DFT results

crystal  space group  case  functional  calculated direct gap Eg,dir [eV]  experiment
ZrO₂  P4₂/nmc, No. 137  -  GW (G0W0@LDA)  5.865  ZrO2 (tetragonal, P42/nmc): smallest direct gap = 5.87 eV (film, nanostructure, 5 nm layers in Al2O3 nanolaminate, Al2O3 absorption subtracted, optical transmission and reflection)
NaCl  -  -  PBEsol+D3  5.157  band gap = 8.5 eV (rock-salt, approximate)
AlB₂N₂P  I4̄m2, No. 119  under biaxial strain of -2.4% in the (001) plane  GGA-PBEsol  1.004  -
In₃P₂As  P3m1, No. 156  -  PBE0  1.553  -
cubic BaF2  Fm-3m  at 8 GPa  GGA-PBEsol  7.454  BaF2 (Fm-3m) at ambient pressure: smallest direct gap = 11.0 eV (far-UV reflectance)
zinc-blende BP  F4̄3m, No. 216  under an applied pressure of 8 GPa  GGA-PBE  3.495  BP (F-43m): smallest direct gap = 4.25 eV (film, photo- and electroreflectance)
γ-CuCl  -  -  r²SCAN  0.954  band gap = 3.4 eV (direct)
Ca₃BN₃  P4/mmm, No. 123  under biaxial strain of -3.6% in the (001) plane  GGA-PBE  0.500  -
AlAs  -  -1.5% [110] uniaxial strain  HSE06@PBE  2.739  unstrained AlAs (F-43m): smallest direct gap = 3.02 eV (298 K, at zone centre)
rock-salt RbF  Fm-3m  -  GW (G0W0@PBE)  9.114  band gap = 10.0 eV (cubic NaCl)
Al₃PAs₂  I4̄m2, No. 119  -  SCAN  2.147  -
Al₃NP₂  P3m1, No. 156  under biaxial strain of -0.8% in the (112̄0) plane  HSE  0.940  -